Computed values

Calculations on Mn_Sc in InZnScO4 in Imma (1/4 substitution) with PBE yield a calculated largest Eg near the Fermi energy of 1.282 eV and a calculated HOMO-LUMO gap of 0.071 eV.
Calculations on neutral Ga_In in GaInP2 in P3m1 (36-atom host supercell) with r2SCAN yield a calculated largest Eg near the Fermi energy of 1.066 eV and a calculated HOMO-LUMO gap of 1.066 eV. As measured, undoped Ga0.5In0.5P (alloy, F-43m) has a band gap of 1.9 eV (298 K, direct, random alloy (disordered Ga/In)).
With PBE+D3(BJ), we obtain for S substituting for Se in SbSeI in Pnma (1 in 8) a calculated largest Eg near the Fermi energy of 1.322 eV and a calculated HOMO-LUMO gap of 1.322 eV. Measurements on undoped SbSeI (SbSI type, Pnma) find a band gap of 1.61 eV.
Calculations on P_Te (site 2 of 2) in In2RbCsTe4 in C2 (1/16 substitution) with HSE06 yield a calculated largest Eg near the Fermi energy of 1.117 eV, a calculated HOMO-LUMO gap of 0.934 eV, a total spin moment per cell of 1 μB and a maximum local spin moment of 0.414 μB.
Calculations on neutral Zr_i in ZrHfO4 in P-4m2 (24-atom host supercell) with HSE06@PBE yield a calculated largest Eg near the Fermi energy of 3.079 eV and a calculated HOMO-LUMO gap of 1.667 eV.
With PBE0, we obtain for Hg3Cd3SSe5 in P3m1 a calculated largest Eg near the Fermi energy of 1.223 eV and a calculated HOMO-LUMO gap of 1.223 eV.
Calculations on B_Si (site 1 of 2) in Sn2Si3Ge5 in I-4m2 (1/9 substitution) with r2SCAN yield a calculated largest Eg near the Fermi energy of 0.218 eV and a calculated HOMO-LUMO gap of 0.000 eV.
Calculations on Sn_Al in AlInMgO4 in R3m (1/4 substitution) with LDA yield a calculated largest Eg near the Fermi energy of 1.891 eV and a calculated HOMO-LUMO gap of 0.000 eV.
Calculations on neutral V_O (site 1 of 6) in Zn5MgO6 in P3m1 (36-atom host supercell) with HSE06@PBE yield a calculated largest Eg near the Fermi energy of 2.054 eV and a calculated HOMO-LUMO gap of 2.054 eV.
With LDA, we obtain for Sb substituting for Pb (site 3 of 4) in Pb4SnS4Se in R3m (25% Sb) a calculated largest Eg near the Fermi energy of 0.219 eV and a calculated HOMO-LUMO gap of 0.000 eV.
With rev-vdW-DF2, we obtain for Sb_Se in Mo2S3Se in P-6m2 (1/6 substitution) a calculated largest Eg near the Fermi energy of 0.453 eV and a calculated HOMO-LUMO gap of 0.000 eV. In experiments on Mo2S3Se (alloy, P63/mmc), the optical gap is 1.79 eV (1 layer, photoluminescence).
Calculations on a neutral Ti-on-Sr antisite in cubic SrTiO3 in Pm-3m (40-atom cell) with PBE yield a calculated largest Eg near the Fermi energy of 1.693 eV and a calculated HOMO-LUMO gap of 0.000 eV. As measured, undoped SrTiO3 (Pm-3m) has a band gap of 3.2 eV (powder, photoelectrochemical photocurrent spectrum).